## pyrochlore Sn2Ta2O7
rVV10 results
ΔH_f: -2.44 eV atom⁻¹

## NiSO4·H2O [C2/c]
optB86b-vdW results
ΔH_f: -1.19 eV atom⁻¹

## α-NaVO3
RPBE results
ΔH_f: -2.25 eV atom⁻¹
measured: formation enthalpy = -1145 kJ/mol (monoclinic, 298 K)

## C15 HfZn2 [Fd-3m]
r2SCANh results
ΔH_f: -0.29 eV atom⁻¹

## Y5Sn3 [P63/mcm]
BEEF-vdW, with its ensemble's spread results
ΔH_f: -0.74 eV atom⁻¹
measured: formation enthalpy = -582.4 kJ/mol (calorimetry)

## YAuGe [P63mc]
HSE06, corrected for spin-orbit coupling results
ΔH_f: -0.94 eV atom⁻¹

## Fe2B2O5 [P-1]
r2SCAN+D4 results
ΔH_f: -2.03 eV atom⁻¹

## Na2SrGeS4 [R3c]
GGA-PBEsol results
ΔH_f: -1.21 eV atom⁻¹